Computed values

Within WC, Ba2ScTaS6(11-20) (#148) (7.1 Å film) is found to have a calculated minimum direct band gap of 1.455 eV.
A neutral Mo monovacancy in NbMoS2Se2 (#187) (24-atom cell) was studied in r2SCAN, where its electronic density of states near the Fermi level (within about 0.4 eV) equals 0.670 states/eV per atom.
Within PBE, AlGaSb2 (P-4m2) is found to have a cell volume per atom of 30.1 Å^3/atom.
A neutral Te monovacancy (next to 3 Ta) in TaWTe4 (#187) (24-atom cell, from the pure elements) was studied in rev-vdW-DF2, where its defect formation energy equals 2.38 eV.
SrCa3Mg8 (#156) was studied in PBE+D3(BJ), where its calculated band gap equals 0.00 eV.
Within PBE, the (0001) surface of hcp Ru (P63/mmc) (8.6 Å film) is found to have a work function of 5.01 eV. As measured, it has a work function of 5.4 eV (hcp, single crystal, (0001) face).
Within SevenNet-l3i5+D3(BJ) (machine-learned potential), Ca2TiSnO6 (#87) is found to have a highest Γ-point phonon frequency of the simulation cell of 797.7 cm^-1.
delafossite silver indium oxide was studied in PBEsol, where its a equals 3.283 angstrom and its c lattice constant equals 18.81 angstrom. When AgInO2 (R-3m) is measured, a = 3.277, c = 18.887 Å (3-layer polytype, powder XRD).
Within SevenNet-0+D3(BJ) (machine-learned potential), Sn2GeSe6 (#12) is found to have a modulus of rigidity (Hill average) of 10.91 GPa, an E_VRH of 28.48 GPa and a polycrystalline Poisson's ratio ν (Hill average) of 0.305.
The (1 1 1) surface of ferrite (elemental iron) (12.2 Å film) was studied in PBE, where its net magnetization equals 2.38 μB/atom.
Within MACE-MPA-0 (machine-learned potential), WZ indium monoarsenide(10-10) (7.6 Å film) is found to have a surface energy of 0.42 J/m2. Measurements on InAs (F-43m) find a surface energy of 0.43 J/m² (single crystal, (110) face, indentation).
Within MS2, WMoIrCo5 (#38) is found to have an electronic density of states near the Fermi level (within about 0.4 eV) of 0.582 states/eV per atom, a spin polarisation of the electronic states near the Fermi level of 19.45 % and a maximum local spin moment of 1.167 μB.
hcp metallic silver(0001) (7.3 Å film) was studied in SCC-DFTB (tight binding), where its electronic density of states near the Fermi level (within about 0.2 eV) equals 0.380 states/eV per atom.
Within PBE, In2GaAs2Sb(0 1 0) (#44) (6.5 Å film) is found to have an IP of 4.51 eV.
CsKPO3F (Pnma) was studied in LAK, where its effective mass of electrons equals 0.47 m_e.
Ag2TiWO6 (#146) was studied in PBE, where its formation energy equals -1.72 eV/atom.
Within optB88-vdW, a substitutional Sb impurity at the Te site in Ti3Se4Te2 (#164) (1 in 8) (remark: doubtful: it includes the strain energy of another functional's geometry) is found to have a ΔE_sub of 1.09 eV.
Within LDA, the (110) surface of RhPt (P4/mmm) (3.8 Å film) is found to have an electronic density of states near the Fermi level (within about 0.2 eV) of 1.801 states/eV per atom.
GeSi2(11-20) (#156) (7.8 Å film, hydrogen-capped) was studied in PBEsol, where its calculated minimum direct band gap equals 1.123 eV.
Within PBE, a two-dimensional crystal of orthorhombic germanium(II) selenide (1 layer) is found to have a calculated band gap of 1.14 eV. In the lab, GeSe (Pnma) shows a band gap of 1.26 eV (nanostructure, 4 layers, diffuse reflectance).
The (10-10) surface of carborundum (SiC) (#194) (12.4 Å film) was studied in MACE-MPA-0 (machine-learned potential), where its surface energy equals 1.66 J/m2. When SiC (phase not stated) is measured, the mean surface energy is 2.8 J/m² (ceramic).
A two-dimensional crystal of tin(II) oxide (SnO) (#31) (4 layers) was studied in optB88-vdW, where its conduction band minimum below the vacuum level equals 3.55 eV. Experiment gives SnO (P4/nmm) an electron affinity of 3.8 eV (printed film about 4 nm thick, UPS).
Within PBE, α-elemental tantalum(0 0 1) (5.0 Å film) is found to have a surface energy of 2.49 J/m2. Measurements on Ta (Im-3m) find a mean surface energy of 2.5 J/m² (solid-vapor, at the melting point).
A sheet of MoPBr (P63mc) (1 layer) was studied in LDA, where its formation energy equals -0.30 eV/atom.
Within PET-OMat-S (machine-learned potential), InVO3 (#161) is found to have a modulus of rigidity (Hill average) of 56.43 GPa, an E_VRH of 152.6 GPa, an elastic stiffness constant C11 of 273.3 GPa, an elastic stiffness constant C12 of 164.6 GPa, an elastic stiffness constant C13 of 119.7 GPa and an elastic stiffness constant C33 of 221.1 GPa.
Within PBEsol, alpha-moly disilicide(0 0 1) (#139) (7.8 Å film) is found to have a surface energy of 2.58 J/m2.
Within HSE06@PBE, rocksalt rubidium fluoride(0 0 1) (8.4 Å film) is found to have a calculated band gap of 6.79 eV. Experimentally, bulk RbF (Fm-3m) has a band gap of 10.0 eV (approximate value).
A substitutional Sc impurity at the Ca site in CaMgF4 (#123) (1 in 4) was studied in PBEsol, where its ΔE_sub equals 1.92 eV.
Ga5AlN6(10-10) (#157) (14.4 Å film) was studied in r2SCAN, where its conduction band minimum below the vacuum level equals 3.79 eV.
alpha-gallia(0001) (#167) (4.5 Å film) was studied in optB86b-vdW (remark: doubtful: it includes the strain energy of another functional's geometry), where its surface energy equals 1.40 J/m2.
Ge3Sn(10-10) (#164) (10.8 Å film, hydrogen-capped) was studied in PBE, where its IP equals 4.29 eV.
The (1 0 0) surface of thorium oxide sulfide (ThOS) (#129) (7.9 Å film) was studied in HSE06, where its calculated band gap equals 3.22 eV. When bulk ThOS (P4/nmm) is measured, the band gap is 2.22 eV (single crystal, single-crystal optical absorption).